Zn₂GeO₄ (zinc orthogermanate) in Cmmm | HSE06 | mean atomic volume 10.5 A^3/atom; vs experimental value: Zn2GeO4 (R-3): volume = 13.41 Å³/atom (diffraction)
ω-niobium metal in P6/mmm, -1.5% uniaxial deformation along [1-100] | PET-OMAD-S (machine-learned potential) | mean atomic volume 17.8 A^3/atom; vs experimental value: unstrained Nb (Im-3m): volume = 18.56 Å³/atom (diffraction)
SbRhF6 in R-3 | PBEsol | mean atomic volume 14.8 A^3/atom
GeSi₂ in I4₁/amd | PET-OMat-S (machine-learned potential) | mean atomic volume 21.4 A^3/atom
ordered TlCd₀.₅Zn₀.₅F₃ in P4/mmm, at p = 8 GPa | PET-MAD-S 1.6 (machine-learned potential) | mean atomic volume 14.3 A^3/atom
Cs₂PbF₆ in P-3m1, at p = 4.5 GPa | HSE06 | mean atomic volume 17.9 A^3/atom
MgZn2O3 in Pmm2 | r2SCAN | mean atomic volume 11.8 A^3/atom
V₂Se in P4/nmm | r²SCAN+D3(BJ) | mean atomic volume 15.4 A^3/atom